First-principles data

## potassium copper hydride (KCuH3) (space group I4/mcm), uniaxially strained by +2.4% along [110]
PBEsol results
remark: doubtful: the cells may differ in a second way, such as a distortion that only some of them made, so their differences needn't come from the stated change; without LO-TO splitting
highest phonon wavenumber at q = 0 (without LO–TO splitting): 1522 1/cm

## ordered In0.5Ga0.5P (space group Cm)
HSE06@PBE results
calculated minimum direct energy gap: 1.859 eV
observed: In0.5Ga0.5P (alloy, F-43m): band gap 1.9 eV (298 K, direct, disordered, lattice-matched to GaAs, spectroscopic ellipsometry)

## iridium tin oxide (IrSnO4) (space group Cmmm)
PBE results
a: 6.638 Å
b: 6.662 Å
cell parameter along the c axis: 3.231 Å
volumetric mass density: 8.715 g/cm³
average nearest-neighbour interatomic distance: 2.025 Å
distance from iridium to the closest atom in its first coordination shell: 2.010 Å

## ordered In0.5Ga0.5S, freestanding sheet
PBE+D3(BJ) results
calculated E_gap: 2.12 eV

## ordered Sn0.25Ge0.375Si0.375 (space group P3m1)
r²SCAN results
atomic volume: 24.6 Å^3/atom

## ordered Sn0.5Ge0.5C3 (space group P-42m)
GFN1-xTB (tight binding) results
elastic stiffness c33: 529.8 GPa
elastic stiffness c44: 188.5 GPa
Poisson's ratio (Hill): 0.256
empirically estimated Vickers hardness: 24.60 GPa
polycrystalline longitudinal elastic wave velocity vl: 8.996 km s⁻¹
polycrystalline transverse sound velocity: 5.153 km s⁻¹

## gamma-ZnCl2
PBE+D3(BJ) results
atomic volume: 24.0 Å^3/atom
observed: ZnCl2 (P21/c): volume 25.33 Å³/atom (diffraction)

## Zr2Ta (space group P3m1)
EAM (force field) results
K0: 130 GPa

## Ca3Hg3As2P (space group P-6)
PBE results
calculated E_gap: 0.00 eV

## platinum nickel germanide (PtNiGe3) (space group P3m1)
LDA results
mean density of states in a window of roughly ±0.2 eV centred on EF: 0.482 states/eV per atom

## w-BN, (10-10) plane strained biaxially by +1.6%
revPBE results
elastic strain energy: 9.502 meV/atom
average in-plane normal stress (+ tensile, − compressive): 15.23 GPa

## Zr2Ti2VN5 (space group R-3m), -1.6% biaxial strain in the (0001) plane
PBE results
calculated E_gap: 0.00 eV